Computed values

Within rigid-ion Morse (force field), CuAlTi<sub>2</sub>O<sub>6</sub> [R3, No. 146] ((0001) biaxial strain, ε = +1.2%) is found to have a V/N of 9.7 Å^3/atom. Within SCAN, hexagonal-diamond Ge [P63/mmc] is found to have a V/N of 22.9 Å^3/atom. In the lab, Ge (Fd-3m) shows a volume of 22.64 Å³/atom (298 K, diffraction).